GeSe3 in P21/m, +1.6% biaxial strain in the (001) plane, other dimensions held by hybrid DFT (HSE06) -> calculated bandgap energy 0.34 eV; vs measured: GeSe3 (amorphous): optical gap 2.12 eV (film, evaporated, annealed at 250 C, Tauc plot)
Ni3Pt4Co in I4/mmm, no. 139 by TPSS -> formation energy -0.09 eV/atom
Al5Cu2NiRu2 in Cm, no. 8 by DFT (PBEsol) -> density of electronic states g(E) within roughly 0.2 eV on either side of the Fermi level 0.463 states/eV per atom
IrOBr in Pmmn, no. 59 by HSE06+D3(BJ) (remark: doubtful: it includes the strain energy of another functional's geometry) -> formation energy -0.37 eV/atom
YAl in Cmcm by MACE-MPA-0 (machine-learned potential) -> bulk modulus K 47 GPa
Ni2SiO4 in Fd-3m, no. 227, -0.5% uniaxial strain along [111] by DFT (PBEsol) -> average electron effective mass 0.96 m0
CrPd6Au2 in C2/m by DFT (PBEsol) -> ⟨d_NN⟩ (Cr site, 12-fold coordination) 2.752 angstrom
AuLa2LiO2Te2 in P-4m2, no. 115, on the lattice of LiLa2AuO2Se2 by DFT (PBEsol) -> Debye temperature derived from elastic moduli 274.8 K
ZrSc4N5 in I4/m, no. 87, -0.5% biaxial strain in the (100) plane by DFT (PBEsol) -> V/N 11.2 Å3/atom
AlTlPAs in Cm, no. 8 by evGW0@r2SCAN -> calculated bandgap energy 0.90 eV
Bi2OS2 in P4/nmm, at 2 GPa by rev-vdW-DF2 -> hole effective mass (harmonic mean over directions) 0.202 m0
Co2Fe3Ti2 in Cm, no. 8 by MACE-MPA-0 (machine-learned potential) -> G_H 59.67 GPa, isotropic Young's modulus in the Voigt–Reuss–Hill (VRH) scheme 161.2 GPa, polycrystalline Poisson's ratio ν (Hill average) 0.351, longitudinal acoustic velocity (polycrystalline average) 6.038 km s⁻¹, transverse wave speed c_T in a polycrystalline solid 2.892 km s⁻¹, Debye temperature derived from elastic moduli 415.3 K
Mo2RuTe4 in P-1 by r2SCAN+rVV10 (remark: doubtful: it includes the strain energy of another functional's geometry) -> formation energy -0.35 eV/atom
CoLuF5 in C2/c, no. 15 by hybrid DFT (HSE06) -> net magnetic moment μ 0.43 μB per atom
KBiRu2O6 in P4/mmm by DFT (PBEsol) -> V/N 11.9 Å3/atom
Mg2SbN3 in C2/c, no. 15 by hybrid DFT (HSE06) -> average electron effective mass 0.24 m0
K2SF2Cl4 in I4/mmm, no. 139 by hybrid DFT (HSE06) -> crystal density 2.218 g/cm^3, ⟨d_NN⟩ 2.369 angstrom, unit-cell parameter a 6.942 angstrom, unit-cell parameter c 9.012 angstrom, ⟨d_NN⟩ (S site, 2-fold coordination) 1.773 angstrom
BiInO3 in Pna21, +1.5% biaxial strain in the (100) plane by PET-MAD-S 1.6 (machine-learned potential) -> V/N 14.4 Å3/atom; vs measured: unstrained BiInO3 (Pna21): volume 13.99 Å³/atom (diffraction)
AlGa5N4As2 in Cm, no. 8 by DFT (r2SCAN) -> formation energy -0.46 eV/atom
HgCd4S4Te in Cm, no. 8, +1.6% biaxial strain in the (001) plane by SevenNet-0+D3(BJ) (machine-learned potential) -> V/N 27.2 Å3/atom
SnAgPd2 in Pmmm, no. 47 by PET-MAD-S 1.6 (machine-learned potential) -> formation energy -0.30 eV/atom
MoMg2N3 in C2/c, no. 15 by hybrid DFT (HSE06) -> V/N 11.7 Å3/atom
AuPt in Pm-3m, no. 221 by r2SCAN+SOC -> density of electronic states g(E) within roughly 0.2 eV on either side of the Fermi level 0.684 states/eV per atom
Li2MgSiS4 in Aem2, no. 39 by DFT (r2SCAN) -> formation energy -1.19 eV/atom